Computed values

With GGA-PBEsol, we obtain for TiPdAu (space group I4mm) ((110) biaxial strain, ε$_∥$ = -1.5%, ε$_⊥$ = 0) (remark: without LO-TO splitting) a top zone-centre optical mode of 235 cm-1.

Calculations on AuCoS$_2$ (space group P6$_3$/mmc) with PET-MAD-S 1.6 (machine-learned potential) (remark: without LO-TO splitting) yield a top zone-centre optical mode of 436 cm-1.

Calculations on Cu$_4$Fe$_2$SiGeS$_8$ (space group Pm) with r²SCAN (remark: without LO-TO splitting) yield a top zone-centre optical mode of 496 cm-1.

Calculations on TiPt$_2$S$_5$Se (space group P3m1) with r2SCAN+D3(BJ) (remark: without LO-TO splitting) yield a top zone-centre optical mode of 355 cm-1.

Calculations on CaAg2Te2 (space group P-3m1) with GGA-PBEsol (remark: without LO-TO splitting) yield a top zone-centre optical mode of 174 cm-1.

Calculations on C49 HfGe$_2$ ((010)-plane biaxial strain: -1.5%) with r²SCAN (remark: without LO-TO splitting) yield a top zone-centre optical mode of 253 cm-1.

With r²SCAN, we obtain for chalcopyrite ZnSiN$_2$ ((110)-plane biaxial strain: +2%) (remark: without LO-TO splitting) a top zone-centre optical mode of 865 cm-1.

With GGA-PBEsol, we obtain for SrRu2O6 (space group P-31m) (+0.8% biaxial strain in the (10-10) plane) (remark: without LO-TO splitting) a top zone-centre optical mode of 648 cm-1. Experiment gives unstrained SrRu2O6 (layered hexagonal, Ru honeycomb, P-31m) a highest zone-centre phonon of 632.5 cm⁻¹ (powder, 300 K, polarized Raman).

With MACE-MPA-0+D3(BJ) (machine-learned potential), we obtain for Ba$_2$In$_2$O$_5$ (space group P2$_1$/c) (remark: without LO-TO splitting) a top zone-centre optical mode of 770 cm-1.

Calculations on TaNO (space group I41md) (+0.75% biaxial strain in the (001) plane) with r²SCAN (remark: without LO-TO splitting) yield a top zone-centre optical mode of 794 cm-1. In the lab, unstrained TaNO (P21/c) shows a highest zone-centre phonon of 835 cm⁻¹ (powder, Raman at ambient conditions).

Calculations on Cs$_3$LaSc$_2$S$_6$ (space group Cm) with r²SCAN (remark: without LO-TO splitting) yield a top zone-centre optical mode of 289 cm-1.

With GGA-PBEsol, we obtain for Hg6S5Se (space group R3m) (remark: without LO-TO splitting) a top zone-centre optical mode of 281 cm-1.

Calculations on Sr2AuP (space group Fm-3m) with BLYP (remark: without LO-TO splitting) yield a top zone-centre optical mode of 143 cm-1.

With GGA-PBEsol, we obtain for PdNiP (space group P$\bar{6}$2m) (lattice fixed to that of FeNiP) (remark: without LO-TO splitting) a top zone-centre optical mode of 466 cm-1.

Calculations on Hf$_2$IrAg (space group P4/mmm) with HSE (remark: without LO-TO splitting) yield a top zone-centre optical mode of 178 cm-1.

With GGA-PBEsol, we obtain for CaPtMnSi2 (space group I-4m2) (remark: without LO-TO splitting) a top zone-centre optical mode of 375 cm-1.

Calculations on TlInZnSiTe$_4$ (space group I222) (+1.5% axial strain in the [100] direction) with DFT-LDA (remark: without LO-TO splitting) yield a top zone-centre optical mode of 331 cm-1.

With EAM (force field), we obtain for B11 TiCu ((110)-plane biaxial strain: -1.5%) (remark: without LO-TO splitting) a top zone-centre optical mode of 277 cm-1.

Calculations on La3CuSnSe7 (space group P63) (+2.4% biaxial strain in the (0001) plane) with GGA-PBEsol (remark: without LO-TO splitting) yield a top zone-centre optical mode of 260 cm-1.

Calculations on RbLuRuH$_6$ (space group F$\bar{4}$3m) with r2SCAN+D3(BJ)-ATM (remark: without LO-TO splitting) yield a top zone-centre optical mode of 1805 cm-1.

With r²SCAN, we obtain for tetragonal YSi$_2$ (+3% axial strain in the [100] direction) (remark: without LO-TO splitting) a top zone-centre optical mode of 430 cm-1.

Calculations on Ga$_2$Se$_2$S (space group Cm) ((100)-plane biaxial strain: -1.5%) with r2SCAN+D3(BJ) (remark: without LO-TO splitting) yield a top zone-centre optical mode of 358 cm-1.

Calculations on ZrTiGe2O8 (space group Immm) (at 2.5 GPa) with PET-OMat-S (machine-learned potential) (remark: without LO-TO splitting) yield a top zone-centre optical mode of 794 cm-1.

Calculations on MgY$_3$C (space group Pm$\bar{3}$m) with r²SCAN (remark: without LO-TO splitting) yield a top zone-centre optical mode of 252 cm-1.

With SevenNet-l3i5 (machine-learned potential), we obtain for NaMgCuF6 (space group P312) (remark: without LO-TO splitting) a top zone-centre optical mode of 440 cm-1.

Calculations on Ba$_3$Li$_2$Zn (space group P4/mmm) with HSE (remark: without LO-TO splitting) yield a top zone-centre optical mode of 212 cm-1.

With GGA-PBEsol, we obtain for BeO (space group P42/mnm) (+4.5% uniaxial strain along [100], other dimensions held) (remark: without LO-TO splitting) a top zone-centre optical mode of 941 cm-1. In the lab, unstrained BeO (bromellite, P63mc) shows a highest zone-centre phonon of 1097 cm⁻¹ (Raman).

Calculations on Sr$_2$PbSnO$_6$ (space group P2$_1$/c) (at a pressure of 8 GPa) with r²SCAN (remark: without LO-TO splitting) yield a top zone-centre optical mode of 731 cm-1.

With r²SCAN, we obtain for CsKSeS (space group P3m1) (remark: without LO-TO splitting) a top zone-centre optical mode of 367 cm-1.

Calculations on lonsdaleite Si ((11$\bar{2}$0)-plane biaxial strain: -2%) with spline MEAM (force field) (remark: without LO-TO splitting) yield a top zone-centre optical mode of 527 cm-1. In the lab, unstrained Si (4-layer polytype, P63/mmc) shows a highest zone-centre phonon of 516 cm⁻¹ (powder, Raman at room temperature).

With DFT-LDA, we obtain for GaB2As2Sb (space group I-4m2) (remark: without LO-TO splitting) a top zone-centre optical mode of 628 cm-1.

With r²SCAN, we obtain for fluorite-type AuIn$_2$ ((110)-plane biaxial strain: +0.5%) (remark: without LO-TO splitting) a top zone-centre optical mode of 118 cm-1.